| Compound | Space group | System | Method | Remark | Result | lab value |
|---|---|---|---|---|---|---|
| Pt2Ag3 | R-3m | - | PET-OMat-S (machine-learned potential) | - | shear modulus (VRH average) 47.90 GPa; Hill-averaged Young's modulus 129.2 GPa; C11 245.7 GPa; C12 105.6 GPa; C13 91.02 GPa; C33 219.1 GPa | - |
| tetragonal NbPd | P4/mmm, #123 | - | DFT-PBEsol | - | bulk modulus B 217 GPa | - |
| orthorhombic Ga₄AlAs₂P₃ | Imm2, #44 | - | DFT (r2SCAN) | - | lowest ω_opt(Γ) (< 0 if imaginary) 71.93 cm⁻¹; average lattice thermal conductivity at 300 K 37.03 W/(m K); κl,avg (300 K, no isotope scattering) 38.10 W/(m K) | - |
| hexagonal HfZnNiAl | P6₃mc, #186 | - | hybrid DFT (HSE06) | - | atomic volume 15.3 Å3/atom | - |
| tetragonal CuZn₂WAs₄ | I4̄2m, #121 | - | vdW-DF2 | - | density of states within about 0.2 eV of the Fermi energy 0.576 states/eV per atom | - |
| trigonal In₆P₂As₃Sb | P3m1, #156 | - | DFT (r2SCAN) | - | ρ_calc 5.303 g/cm^3; average nearest-neighbour interatomic distance 2.622 Å; a-axis length 4.312 Å; unit-cell parameter c 21.34 Å; average distance from the In site to its 4 nearest neighbors 2.652 Å | - |
| SrCu | R-3m | -1% uniaxial strain along [0001] | DFT-PBEsol | without LO-TO splitting | highest optical phonon frequency at Γ 186 cm⁻¹ | - |
| hexagonal yttrium selenide fluoride | P6̄m2, #187 | - | SevenNet-l3i5 (machine-learned potential) | - | atomic volume 18.5 Å3/atom | YSeF (Pnma): volume = 21.28 Å³/atom (diffraction) |